SnGe<sub>3</sub>S<sub>8</sub> (P-4), on the lattice of SnGe3Se8 by HSE06 → calculated E<sub>gap</sub> 3.35 eV
Be<sub>2</sub>CuAlTe<sub>4</sub> (I-42m) by r2SCAN → calculated E<sub>gap</sub> 1.86 eV
Ti5Al2 (C2/m), at 3 GPa by HSE06 → calculated E<sub>gap</sub> 0.00 eV
Ga<sub>2</sub>AlAs<sub>3</sub> (I-4m2) by N12 → calculated E<sub>gap</sub> 0.94 eV
Sc<sub>2</sub>PbHfO<sub>6</sub> (R3), on the lattice of Sc2PbTiO6 by PBEsol → calculated E<sub>gap</sub> 3.21 eV
Cd<sub>4</sub>S<sub>3</sub>Te (Amm2) by HISS → calculated E<sub>gap</sub> 1.50 eV
YSc<sub>2</sub>Al<sub>2</sub>N<sub>5</sub> (I4/mmm) by r2SCAN → calculated E<sub>gap</sub> 0.36 eV
beta-SrCN2 (R-3m), at 6 GPa by rev-vdW-DF2 → calculated E<sub>gap</sub> 3.20 eV
Mg<sub>4</sub>ZnSe<sub>2</sub>Te<sub>3</sub> (R3m) by PBEsol → calculated E<sub>gap</sub> 0.94 eV
LiCa2AgF6 (R3) by AK13 → calculated E<sub>gap</sub> 5.36 eV
AgInTeSe (I2<sub>1</sub>2<sub>1</sub>2<sub>1</sub>) by LDA → calculated E<sub>gap</sub> 0.00 eV
Ga<sub>4</sub>BP<sub>4</sub>Sb (R3m), at 6 GPa by LDA → calculated E<sub>gap</sub> 0.00 eV
CdZn<sub>4</sub>Se<sub>4</sub>Te (R3m), -1.6% biaxial strain in the (11-20) plane by HSE06 → calculated E<sub>gap</sub> 0.68 eV
Ag6TaNbS8 (P-4m2) by DD-r2SCANH → calculated E<sub>gap</sub> 3.31 eV
ZrSe3 (P21/m), -1.5% biaxial strain in the (001) plane by r2SCAN+D3(BJ) → calculated E<sub>gap</sub> 0.37 eV [lab value: unstrained ZrSe3 (P21/m): band gap = 1.1 eV (single crystal, 295 K, optical absorption)]
Nb<sub>2</sub>Si<sub>3</sub>C<sub>5</sub> (P3m1) by PBEsol → calculated E<sub>gap</sub> 0.00 eV